Task: estimate the DFT (PBE) result for NaAgO (F-43m).
Answer: volume per atom 15.5 Å³/atom
Experimentally, NaAgO (I-4m2) has a volume of 17.37 Å³/atom (diffraction).